Crystal; Space group; System; experiment; Theory; Result
calcite-type VBO3; -; -; -; revPBE; "mean density of states in a window of roughly ±0.2 eV centred on EF 0.415 states/eV per atom; degree of spin polarisation around EF 100 %; maximum atom-resolved spin moment 1.873 Bohr magnetons"
Pb2SeTe; P4/mmm; +0.75% uniaxial strain along [110]; -; GGA-PBE; average lateral strain -0.054 %
CoNi4Si10; C2/m, #12; (001) biaxial strain, ε = -0.5%; -; MACE-MPA-0 (machine-learned potential); "energy difference ΔE with respect to the unstrained lattice 0.472 meV/atom; average in-plane stress (tensile positive) -1.137 GPa"
spinel ZnFe2O4; Fd-3m; -; ordered moment = 3 μB (single crystal, for Fe, 6 K, single-crystal neutron diffraction); r2SCAN meta-GGA; maximum atom-resolved spin moment 4.140 Bohr magnetons